Simulation summary

SrAgAl (Pmmn) was studied in r²SCAN, where its cell volume per atom equals 26.7 Å^3/atom. HfVZn$_2$ (Imm2) was studied in r²SCAN, where its cell volume per atom equals 15.7 Å^3/atom. Cs2VO(SO4)2 (Cc) was studied in r2SCAN+U+rVV10, where its cell volume per atom equals 16.3 Å^3/atom. Within r²SCAN, Fe5GeSi4 (P-3m1) is found to have a cell volume per atom of 10.6 Å^3/atom. O$_5$RuSr (P6$_4$22) was studied in r2SCAN+U, where its cell volume per atom equals 17.0 Å^3/atom. ZrV2O6 (Pbca) was studied in r2SCAN+U, where its cell volume per atom equals 10.5 Å^3/atom. GaP$_4$Si$_2$Zn (C2) was studied in r2SCAN+rVV10, where its cell volume per atom equals 19.2 Å^3/atom. N$_3$Nd$_2$Zr$_3$ (P3m1) was studied in r²SCAN, where its cell volume per atom equals 17.3 Å^3/atom. F$_{10}$Li$_9$Mn (Cmmm) was studied in HSE, where its cell volume per atom equals 9.2 Å^3/atom. Within r²SCAN, Al$_8$Fe$_4$La (I4/mmm) is found to have a cell volume per atom of 15.3 Å^3/atom. Within r²SCAN, Mn3Ir (I4/mmm) is found to have a cell volume per atom of 13.9 Å^3/atom. Within r²SCAN, ditungsten trinitride (W$_2$N$_3$) (P6$_3$/mcm) (spin polarisation off) is found to have a cell volume per atom of 10.8 Å^3/atom. Lu$_2$O$_5$Ti (I$\bar{4}$) was studied in r2SCAN+U, where its cell volume per atom equals 12.3 Å^3/atom. Within r2SCAN+U, Ni$_2$O$_5$ZnZr (P2$_1$/c) is found to have a cell volume per atom of 10.7 Å^3/atom. Within r²SCAN, Pt$_2$ScTi (Pmmn) is found to have a cell volume per atom of 17.2 Å^3/atom. CuSn2Bi3 (P4bm) was studied in r2SCAN+rVV10, where its cell volume per atom equals 27.3 Å^3/atom. In the lab, IrO2 (P42/mnm) shows a volume of 10.68 Å³/atom (diffraction). iridium dioxide (IrO$_2$) (Pnma) was studied in r²SCAN, where its cell volume per atom equals 11.4 Å^3/atom. Within r2SCAN+rVV10, Cd$_4$Hg$_2$Te$_7$Tl$_2$ (P4$_2$nm) is found to have a cell volume per atom of 35.3 Å^3/atom. Within r2SCAN+rVV10, Bi$_2$LaO$_6$Sc (I4mm) is found to have a cell volume per atom of 15.4 Å^3/atom. Experiment gives Sb2Se3 (Pnma) a volume of 26.92 Å³/atom (diffraction). antimony(III) selenide (Sb$_2$Se$_3$) (Cmce) was studied in SCAN, where its cell volume per atom equals 28.3 Å^3/atom. Experiment gives TaO (Fm-3m) a volume of 10.50 Å³/atom (diffraction). Within r²SCAN, tantalum(II) oxide (TaO) (Pm$\bar{3}$m) is found to have a cell volume per atom of 12.4 Å^3/atom. Within r²SCAN, Mn3Al4Si2 (C2) is found to have a cell volume per atom of 12.9 Å^3/atom. Within r²SCAN, Ba$_2$CrN$_3$ (P$\bar{1}$) is found to have a cell volume per atom of 18.0 Å^3/atom. Within r²SCAN, V2FeIr (P42/mmc) is found to have a cell volume per atom of 13.2 Å^3/atom. AgNiO$_3$ (R$\bar{3}$) was studied in r²SCAN, where its cell volume per atom equals 10.7 Å^3/atom. TeTm$_8$ (P$\bar{6}$2m) was studied in r²SCAN, where its cell volume per atom equals 29.5 Å^3/atom. Within r²SCAN, Sc3MoN5 (C2/m) is found to have a cell volume per atom of 12.3 Å^3/atom. CrRb$_2$Se$_2$ (Immm) was studied in r2SCAN+rVV10, where its cell volume per atom equals 30.0 Å^3/atom. MnRuCuAl2 (I4mm) was studied in r²SCAN, where its cell volume per atom equals 13.5 Å^3/atom. Within r²SCAN, BeN$_2$P (P2$_1$/c) is found to have a cell volume per atom of 9.0 Å^3/atom. Within r²SCAN, YPtIn (Pnma) is found to have a cell volume per atom of 21.8 Å^3/atom. TaOsC (P3) was studied in r²SCAN, where its cell volume per atom equals 12.1 Å^3/atom.